Simulation summary

crystal, space group, case, theory, remark, result, lab value
H6AlO4I, #15, "Ge at the Al position, substituted fraction x = 1/4", HSE06, -, computed widest DOS gap near the Fermi level E_F 1.831 eV; computed occupied-unoccupied gap 1.831 eV; net spin magnetisation per cell 1 μ_B; highest spin moment of any atom 0.265 μ_B, -
HgCd5S3Se3, #156, "Mn at the Cd position (site 1 of 5), substituted fraction x = 1/15", N12, -, computed widest DOS gap near the Fermi level E_F 0.253 eV; computed occupied-unoccupied gap 0.253 eV, -
ZrP2S6, #84, "Sn at the P position, substituted fraction x = 1/8", r²SCAN, -, computed widest DOS gap near the Fermi level E_F 1.840 eV; computed occupied-unoccupied gap 0.000 eV, -
MgSO4, Pmn21, -, r²SCAN, -, computed widest DOS gap near the Fermi level E_F 6.626 eV; computed occupied-unoccupied gap 6.626 eV, -
LiNbO3-type TaLiO3, -, "Si at the O position, substituted fraction x = 1/24", HSE06, -, computed widest DOS gap near the Fermi level E_F 2.996 eV; computed occupied-unoccupied gap 1.198 eV, "undoped TaLiO3 (R3c): band gap = 4.53 eV (powder, diffuse reflectance)"
Ca2Ba2As2O, #139, -, HSE06, -, computed widest DOS gap near the Fermi level E_F 1.125 eV; computed occupied-unoccupied gap 1.125 eV, -
InAlPSb, P2221, "As substituting for Sb, 1 in 8", HISS, -, computed widest DOS gap near the Fermi level E_F 1.258 eV; computed occupied-unoccupied gap 1.258 eV, -
double perovskite TaLuBa2O6, -, "La at the Ba position, substituted fraction x = 1/8", GGA-PBEsol, -, computed widest DOS gap near the Fermi level E_F 3.354 eV; computed occupied-unoccupied gap 0.000 eV, -
HgBaSe2, #26, -, HSE06, -, computed widest DOS gap near the Fermi level E_F 1.592 eV; computed occupied-unoccupied gap 1.592 eV, band gap = 1.56 eV (optical diffuse reflectance spectroscopy)
ordered Mg0.25Zn0.75S, #8, -, RS-DDH, -, computed widest DOS gap near the Fermi level E_F 3.937 eV; computed occupied-unoccupied gap 3.937 eV, "Mg0.25Zn0.75S (alloy, P63mc): band gap = 3.95 eV (film, 300 K, optical transmission)"
Sn2ZrO6, #162, "neutral Sn monovacancy, cell size N_atoms = 27", r2SCAN+D3(BJ), -, computed widest DOS gap near the Fermi level E_F 2.869 eV; computed occupied-unoccupied gap 0.000 eV, -
ordered Ga0.5Al0.5P0.75Sb0.25, #156, -, HSE06, -, computed widest DOS gap near the Fermi level E_F 0.639 eV; computed occupied-unoccupied gap 0.639 eV, -
ordered Mg0.625Zn0.375O, #166, "Cd at the Zn position (site 1 of 2), with 16.7% cadmium", HSE06, -, computed widest DOS gap near the Fermi level E_F 3.042 eV; computed occupied-unoccupied gap 3.042 eV, -
ZnO, #156, "neutral O monovacancy (site 1 of 6), cell size N_atoms = 36", r2SCAN0, -, computed widest DOS gap near the Fermi level E_F 3.089 eV; computed occupied-unoccupied gap 3.089 eV, "undoped ZnO (adamantine, P63mc): band gap = 3.3 eV (300 K)"
Hg3Tl2Se4, #15, -, HSE06, -, computed widest DOS gap near the Fermi level E_F 2.032 eV; computed occupied-unoccupied gap 2.032 eV, optical gap = 1.57 eV (at an unstated temperature)
Mg3BN3, #194, "Nb at the Mg position (3-fold site), substituted fraction x = 1/24", HSE06, "doubtful: the moment doesn't fit the electron count, so bands are partly filled on this k-mesh", computed widest DOS gap near the Fermi level E_F 1.423 eV; computed occupied-unoccupied gap 0.000 eV; net spin magnetisation per cell 2 μ_B; highest spin moment of any atom 0.932 μ_B, -
monoclinic As2Te3, -, -, optB86b-vdW, -, computed widest DOS gap near the Fermi level E_F 0.470 eV; computed occupied-unoccupied gap 0.470 eV, "band gap = 0.46 eV (alpha, monoclinic)"
In3Sc4N7, #44, -, r2SCAN0, -, computed widest DOS gap near the Fermi level E_F 3.221 eV; computed occupied-unoccupied gap 3.221 eV, -
ordered Sn0.125Si0.875, #10, "Al at the Si position (site 5 of 7), substituted fraction x = 1/28", LAK, -, computed widest DOS gap near the Fermi level E_F 0.683 eV; computed occupied-unoccupied gap 0.000 eV, -
Ga2CdSe2Te2, #1, "Pb at the Ga position (site 1 of 2), with 25% lead", MGGAC, -, computed widest DOS gap near the Fermi level E_F 0.806 eV; computed occupied-unoccupied gap 0.000 eV, -
ordered Cd0.75Zn0.25S0.25Se0.75, #6, -, GGA-PBEsol, -, computed widest DOS gap near the Fermi level E_F 0.572 eV; computed occupied-unoccupied gap 0.572 eV, -
ordered KNaSe0.5Te0.5, #99, "Ag at the Na position, substituted fraction x = 1/8", r²SCAN, -, computed widest DOS gap near the Fermi level E_F 2.150 eV; computed occupied-unoccupied gap 2.150 eV, -
ordered W0.75Mo0.25S0.75Te1.25, #1, "Cl at the S position (site 3 of 3), substituted fraction x = 1/6", HSE06, -, computed widest DOS gap near the Fermi level E_F 0.410 eV; computed occupied-unoccupied gap 0.000 eV, -
ordered GaP0.875As0.125, #1, "neutral antisite As on the P sublattice (site 4 of 7), cell size N_atoms = 32", HSE06, -, computed widest DOS gap near the Fermi level E_F 2.146 eV; computed occupied-unoccupied gap 2.146 eV, -